Simulation summary

We ran DFT-PBEsol on TiVN$_2$ (No. 166) and found that its net magnetic moment μ is 0.00 μB/atom.
We ran DFT (r2SCAN) on CdZnGe$_2$P$_4$ (No. 18) (temperature: 300) and found that its largest eigenvalue of κ$_{lat}$ (r2SCAN, phonon BTE, T = 300 K) is 15.61 W m-1 K-1, its isotope-pure κ$_{ph}$ at room temperature, averaged over directions (BTE, r2SCAN) is 15.66 W m-1 K-1, its 4ph scattering rate Γ$_{4ph}$ normalised by the total rate for heat-carrying modes at room temperature (BTE with r2SCAN force constants) is 7.5 %, its phonon mean free path at 50% cumulative lattice thermal conductivity at room temperature (BTE, r2SCAN) is 431.8 nm, its κ$_{lat}$ along the a axis at room temperature from the phonon Boltzmann equation in r2SCAN is 15.61 W m-1 K-1 and its component of the lattice thermal conductivity tensor along b at room temperature (DFT-r2SCAN, BTE) is 14.66 W m-1 K-1.
We ran r2SCAN+rVV10 on the (0001) surface of 2H-WTe2 (P63/mmc) and found that its surface energy γ is 0.20 J/m^2.
We ran DD-r2SCANH with spin-orbit coupling on trisodium antimonate (No. 13) and found that its calculated energy gap is 6.06 eV.
When Sr$_2$Au$_3$Bi (No. 11) is calculated with r2SCAN+rVV10, the ΔE$_f$ is -0.75 eV per atom.
We ran r2SCAN+rVV10 on ZnAlSbTe (No. 31) and found that its ΔE$_f$ is -0.38 eV per atom.
When Fe$_5$B$_2$ (No. 65) is calculated with r2SCAN+rVV10, the theoretical density is 7.40 g/cm3, the E$_{hull}$ (compound itself excluded from the hull) is 25 meV/atom, the E$_{coh}$ is 5.51 eV per atom and the N(E$_F$) is 0.36 per eV per atom.
We ran hybrid DFT (HSE06) on 6H-Ba$_3$SrTa$_2$O$_9$ and found that its calculated direct band gap is 5.85 eV, its theoretical density is 6.73 g/cm3 and its E$_{hull}$ (compound itself excluded from the hull) is -26 meV/atom.
We ran DFT (r2SCAN) on the (021) facet of HfZnAl$_2$ (No. 63) and found that its surface energy γ is 1.43 J/m^2.
We ran DFT (r2SCAN) on CaBi2Se4 (Pm) and found that its theoretical density is 6.23 g/cm3, its E$_{hull}$ (compound itself excluded from the hull) is 38 meV/atom and its E$_{coh}$ is 3.33 eV per atom.
We ran HSE06+D3 on ZnGa$_2$GeN$_4$ (No. 31) and found that its calculated energy gap is 3.41 eV. In experiments on ZnGa2GeN4 (alloy, P63mc), the band gap is 3.02 eV.
We ran Boltzmann equation in r2SCAN on Ag2InGaSe4 (I-4) and found that its off-diagonal share of the lattice thermal conductivity at room temperature from r2SCAN Boltzmann transport is 16.74 %, its max-to-min anisotropy ratio of the phonon thermal conductivity at room temperature from r²SCAN BTE calculations is 1.10, its minimum over directions of the lattice thermal conductivity κ$_l$ at room temperature from r2SCAN Boltzmann transport is 0.63 W m-1 K-1, its r2SCAN BTE mode-averaged phonon linewidth normalized by frequency at room temperature is 5.87 % and its direction-averaged lattice contribution to the thermal conductivity at room temperature from Boltzmann transport theory at the r2SCAN level is 0.67 W m-1 K-1.
We ran DFT (r2SCAN) on the (100) facet of Cu$_2$ZnGeTe$_2$S$_2$ (No. 5) and found that its VBM depth below vacuum is 4.76 eV.
When Tm5Sb2 (Cmcm) is calculated with r2SCAN+rVV10 (remark: 4f moments left out; the magnetic order is undecided), the net magnetic moment μ is 0.02 μB/atom.
When YCu2O4 (C2/c) is calculated with r2SCAN+U with the gap of HSE06, with independent particles, the film k at 193 nm is 0.55 and the refractive index n of the film at 193 nm is 1.52.
We ran Meep, on r2SCAN on AgNiPd$_2$O$_6$ (No. 12) (gap: own) and found that its mask's best-focus shift between two pitches is 10.0 nm and its contrast of the reticle's dense line/space pattern is 95.4 %.
When the (11-1) facet of beta-cadmium(II) oxalate is calculated with r2SCAN+rVV10, the surface energy γ is 0.45 J/m^2.
We ran Boltzmann equation in r2SCAN, with Ga's mass set to 27 on Mg$_2$GaCr$_3$S$_8$ (No. 166) (temperature: 300, mass of: Ga, mass: 27.0) (remark: without scattering by spins) and found that its r2SCAN lattice thermal conductivity κ$_{lat}$ in the b direction at room temperature from the Boltzmann transport equation with one element's mass altered is 15.21 W m-1 K-1 and its c-axis lattice thermal conductivity at room temperature from the Boltzmann transport equation in r2SCAN with the atomic mass of one element altered is 12.88 W m-1 K-1.
When Ca$_2$RuH$_6$ (No. 225) is calculated with DFT (r2SCAN), the largest eigenvalue of κ$_{lat}$ (r2SCAN, phonon BTE, T = 300 K) is 17.33 W m-1 K-1.
When ZnMnCl$_4$ (No. 14) is calculated with r2SCAN+U+rVV10, the ΔE$_f$ is -1.47 eV per atom.
We ran hybrid DFT (HSE06) on Mg$_3$ZnTe$_4$ (No. 215) and found that its ΔE$_f$ is -0.93 eV per atom.
When antiperovskite Mn$_3$PtN (No. 221) is calculated with DFT (r2SCAN), the modulus of elasticity in shear is 86 GPa and the Young modulus is 215 GPa.
When SrRhP (No. 14) is calculated with r2SCAN+rVV10, the ΔE$_f$ is -1.10 eV per atom.
We ran G0W0 from r2SCAN (with r2SCAN's spin-orbit coupling added) on aluminium arsenite (No. 62) and found that its calculated smallest direct gap from G0W0 with spin-orbit coupling is 5.74 eV and its calculated ΔE$_g$ (direct minus fundamental, SOC-corrected G0W0) is 0.09 eV.
We ran DFT-PBEsol on ErNiGa$_4$ (No. 63) and found that its volume is 16.3 A^3/atom.
We ran an optimally tuned hybrid with spin-orbit coupling on trirutile zinc antimonate and found that its calculated energy gap is 3.48 eV. In the lab, it shows a band gap of 3.31 eV (single crystal, 295 K, UV-vis absorption edge).
We ran DFT (r2SCAN) on YPd2Sn (Pnma) and found that its volume is 20.5 A^3/atom. Experiment gives YPd2Sn (Fm-3m) a volume of 18.96 Å³/atom (diffraction).
We ran hybrid DFT (HSE06) on ZnPt$_3$O$_6$ (No. 65) (remark: without LO-TO splitting) and found that its highest optical phonon frequency at Γ is 777 cm^-1.
When Mg$_4$ZnSe$_5$ (No. 160) is calculated with HSEsol, the net magnetic moment μ is 0.00 μB/atom.
We ran r2SCAN+U+rVV10 on CoSb(PO4)2 (P-1) (remark: the magnetic order is undecided) and found that its net magnetic moment μ is 0.12 μB/atom.
We ran DFT (r2SCAN) on the (100) facet of Sc$_5$ZrN$_4$ (No. 12) and found that its WF is 2.63 eV.
When K$_2$SnTe$_2$ (No. 36) is calculated with an optimally tuned hybrid (PBE-based), the optimally tuned short-range exact-exchange fraction is 36.6 % and the spread of the Wannier function used for tuning is 3.03 Å².